DFT results

Crystal & Space group & Functional & Remark & Volume per atom [Å³ per atom] & observed \\
\hline
ScGa₂CrO₆ & R3 & B3PW91 & - & 10.3 & - \\
TiCo₂Al₅ & P2/m & PBEsol & - & 13.6 & - \\
Cu₂IrBr₆ & R3̄ & r²SCAN+D3(BJ) & - & 23.9 & - \\
YRu4As12 & Im-3 & SevenNet-l3i5 (machine-learned potential) & - & 18.7 & - \\
Mg₄ZrZn₅ & P4/mmm & r2SCAN & - & 17.4 & - \\
Sc₅GeSe₂S₃ & C2/m & PET-OMAD-S (machine-learned potential) & - & 20.0 & - \\
V₆CrFe & P4/mmm & WC & - & 12.2 & - \\
K2NaGa3Te6 & C2/m & WC & - & 29.5 & - \\
Mn3Cr5Co & Imm2 & MACE-MPA-0 (machine-learned potential) & - & 11.6 & - \\
Nb₄Mo₃Ir & Pmmm & PBEsol & - & 16.2 & - \\
FeNi3 & Fmmm & SevenNet-0 (machine-learned potential) & - & 11.0 & FeNi3 (Pm-3m): volume = 11.14 Å³/atom (diffraction) \\
U₃FePt₂Ga₃ & P6̄ & r2SCAN & doubtful & 18.7 & - \\